- HgMgSe2 (R3m, #160), As at the Se position (As_Se) (next to 1 Hg and 3 Mg), doped with 7.14% arsenic: r²SCAN+rVV10 calculated largest energy gap near the Fermi level 0.576 eV, calculated occupied-unoccupied gap 0.000 eV
- (11-20) ilmenite-type SnCdO3 surface, 11.0 Å slab: DFT (PBEsol) average distance from each atom to its closest neighbor 2.069 angstrom, slab thickness d between the centres of the outermost atoms 10.10 angstrom, minimum atomic pair distance r_min 1.991 angstrom
- CdS (P63mc, #186), Cl at the S position (Cl_S) (site 2 of 4), sublattice concentration 1/24: rev-vdW-DF2 (remark: doubtful) calculated largest energy gap near the Fermi level 0.669 eV; vs measured: undoped CdS (cubic, F-43m): band gap 2.41 eV
- NaNbO3 (R3c), F substituting for O, 1 in 18: DFT (PBE) a 5.605 angstrom, lattice constant c 13.73 angstrom, d_avg (doped site to nearest atom) 2.265 angstrom, volumetric strain based on volume per atom -0.261 %
- HfAgGa2 (P4/mmm): DFT (PBE) a 4.217 angstrom, lattice constant c 3.958 angstrom
- Ca2TeSe (P4/mmm, #123), S at the Se position (S_Se) (site 1 of 3), sublattice concentration 1/8: DFT (PBEsol) a 4.314 angstrom, lattice constant c 24.25 angstrom, mean distance between the dopant and its 6 nearest neighbours 2.972 angstrom, volumetric strain based on volume per atom -0.606 %
- In2Ga2Se3Te (Fmm2): DFT (PBEsol) V/N 25.6 Å^3/atom
- MoC, slab cut parallel to the (10-10) plane, thickness t ≈ 10 Å: DFT (PBE) DOS near E_F (about ±0.2 eV) 0.412 states/eV per atom
- PtNiSi2 (Pmc21): AM05 DOS near E_F (about ±0.4 eV) 0.266 states/eV per atom
- tetragonal WSi2 (I4/mmm): DFT (PBE) V/N 13.7 Å^3/atom; vs measured: volume 13.48 Å³/atom (diffraction)
- Al6AsP2Sb3 (Cm, #8), Te at the As position (Te_As), sublattice concentration 1/4: DFT (PBE) (remark: doubtful) substitution energy E_sub 0.64 eV
- wurtzite CdO, with -1% equibiaxial strain applied parallel to (0001): DFT (PBEsol) a 3.601 angstrom
- SrTaNb2O6 (Amm2): r²SCAN+SOC (remark: doubtful: the average over energy may be far from the value at the Fermi level itself, and can even change the other way) DOS near E_F (about ±0.4 eV) 0.279 states/eV per atom
- Ga2TeSe, neutral Ga vacancy (V_Ga) (next to 1 Ga and 3 Se) in a sheet, 36 atoms/cell: DFT (PBEsol) z_max − z_min of the atomic positions 5.088 angstrom, average outward breathing displacement of the defect's nearest neighbours -0.635 angstrom, largest displacement of a host atom 1.745 angstrom
- MoW3S4Te4 (Pm, #6): rev-vdW-DF2 V/N 21.7 Å^3/atom
- Sn2GeSe6 (P-31m, #162), two-dimensional crystal, 2-layer stack: PET-OMAD-S+D3(BJ) (machine-learned potential) cleaving energy 0.63 J m⁻²
- (010) PdHfSi surface (Pnma, #62), 3.9 Å slab: AM05 electron work function 4.26 eV
- SnGeSi (P3m1, #156), neutral Si-on-Sn antisite defect (Si_Sn) (next to 1 Ge and 3 Si), 24-atom supercell, referenced to the pure elements: DFT (LDA) (remark: doubtful: it includes the strain energy of another functional's geometry) formation energy 0.04 eV
- PtZrTa2Se8 (C2, #5): PBE+D3(BJ) (remark: doubtful: the cell and its end members may not have kept one structure) ΔE_mix vs. C2/c TaPtSe4 and C2/c TaZrSe4 38.27 meV per atom
- NiSn4 (Ccce): DFT (PBEsol) DOS near E_F (about ±0.4 eV) 0.411 states/eV per atom
- PdTe2 (Pa-3): DFT (PBE) a 6.690 angstrom
- 2H β-GaSe, two-dimensional crystal, 1 ML: PBE+D3(BJ) ionisation energy 5.86 eV; vs measured: GaSe (P-6m2): ionisation energy 5.4 eV (ultraviolet photoemission in ultrahigh vacuum)
- NiCo2RuSi8 (P4/mmm, #123): DFT (PBEsol) a 5.359 angstrom, lattice constant c 5.507 angstrom
- WTaO4 (Cmmm, #65), Br at the O position (Br_O) (next to 2 Ta and 1 W), doped with 6.25% bromine: WC DOS near E_F (about ±0.4 eV) 0.469 states/eV per atom